According to PBE0, ordered In0.75Ga0.25Se (No. 156) has a theoretical E_g (direct) of 1.797 eV.
At the PW91 level, high tridymite (SiO2) shows a theoretical E_g (direct) of 5.954 eV. Experimentally, SiO2 (P42/mnm) has an optical gap of 8.75 eV (single crystal, 290 K, optical absorption threshold).